Simulation summary

crystal  space group  case  experiment  method  result
L12 Fe₃Ge  -  -  -  r²SCAN  ΔH_f -0.08 eV/atom
CsVCl₆  No. 166  -  -  HSE06  calculated minimum direct energy gap 1.73 eV
CaTl₃  No. 221  -  -  r²SCAN  net spin moment 0.00 μB/atom
ScUO3  Imma  -  -  r²SCAN  mass per unit volume 8.35 g/cm^3; signed distance to the hull of all other phases (positive above) 111 meV atom⁻¹; cohesion energy 7.07 eV/atom
LaOsAs₂  No. 51  -  -  r²SCAN  mean atomic volume 21.8 Å³ per atom
TaGa4  Im-3m  -  -  r²SCAN  ΔH_f 0.03 eV/atom
CeNiSi₂  No. 63  -  -  PBE  net spin moment 0.00 μB/atom
germylrubidium  No. 62  -  -  HSE06  calculated minimum direct energy gap 3.33 eV
RbPaSe₃  No. 221  -  -  r2SCAN+rVV10  ΔH_f -1.59 eV/atom
Li2O  Fm-3m  -  -  G₀W₀@HSE06  smallest direct quasiparticle gap from G0W0 on top of HSE06 9.17 eV; minimum direct gap minus fundamental gap (G0W0 on HSE06) 0.53 eV
Ca₂ThO₄  No. 55  -  -  r2SCAN+rVV10  ΔH_f -3.56 eV/atom
tetragonal indium monotelluride  -  -  formation enthalpy = -17.2 kcal/mol (298 K)  PBE  ΔH_f -0.29 eV/atom
Cs₄Rb₃Fe₂F₁₁  No. 107  -  -  r2SCAN+U  mass per unit volume 4.46 g/cm^3; signed distance to the hull of all other phases (positive above) 3 meV atom⁻¹
HfTaCo₄  No. 123  spin-restricted  -  r²SCAN  ΔH_f 0.18 eV/atom
KLaCd₂S₄  No. 166  -  -  HSE06  calculated minimum direct energy gap 2.85 eV
CaEuH₂Se  No. 156  -  -  r2SCAN+rVV10  ΔH_f -1.30 eV/atom
BaCO3  P4bm  -  BaCO3 (Pnma): volume = 15.23 Å³/atom (diffraction)  HSE06  mean atomic volume 13.8 Å³ per atom
NaMn₂As₂  No. 139  -  -  r²SCAN  mass per unit volume 4.72 g/cm^3; cohesion energy 3.20 eV/atom; electronic density of states at the Fermi level N(E_F) 0.183 per eV per atom
Os4Ir  R3m  -  -  r²SCAN  mass per unit volume 22.52 g/cm^3; signed distance to the hull of all other phases (positive above) 16 meV atom⁻¹; cohesion energy 7.91 eV/atom; electronic density of states at the Fermi level N(E_F) 0.63 per eV per atom
Cs₂ZnSn₄  No. 5  -  -  PBE  mean atomic volume 47.8 Å³ per atom
NaBeH₃ perovskite  -  -  -  HSE06  calculated minimum direct energy gap 4.98 eV
Ba₄Sb₂O  No. 107  -  Ba4Sb2O (I4/mmm): volume = 33.55 Å³/atom (diffraction)  r²SCAN  mean atomic volume 36.7 Å³ per atom
Mg2ZrBr6  P3m1  -  -  r2SCAN+rVV10  mass per unit volume 4.44 g/cm^3; signed distance to the hull of all other phases (positive above) 25 meV atom⁻¹; cohesion energy 3.68 eV/atom
Pd₂ZnAs  No. 63  -  -  r²SCAN  net spin moment 0.00 μB/atom
CsTcH₈  No. 12  -  -  r²SCAN  calculated minimum direct energy gap 2.67 eV
NaLu₂PS₂  No. 164  -  -  r²SCAN  mean atomic volume 21.5 Å³ per atom
BaPdSb  No. 194  -  -  r²SCAN  ΔH_f -1.03 eV/atom
α-lithium nitride  -  -  density = 1.27 g/cm³  r²SCAN  mass per unit volume 1.33 g/cm^3; signed distance to the hull of all other phases (positive above) -252 meV atom⁻¹; cohesion energy 2.83 eV/atom
ThFe12  Cmmm  -  -  r²SCAN  mean atomic volume 14.0 Å³ per atom
Li₂MnCl₄  No. 227  -  -  r2SCAN+U, at 300 K with vibrations  r2SCAN+U volume at 300 K including vibrational effects 21.38 Å³ per atom
Ba₂MnTeO₆  No. 225  -  ordered moment = 4.34 μB (for Mn, 2.1 K, neutron powder diffraction)  HSE06  maximum on-site magnetic moment 4.25 μB; magnetization 0.00 T; FM stabilisation energy against the most favourable competing order -23 meV per magnetic atom
lanthanum iodide  No. 176  -  -  r²SCAN  net spin moment 0.00 μB/atom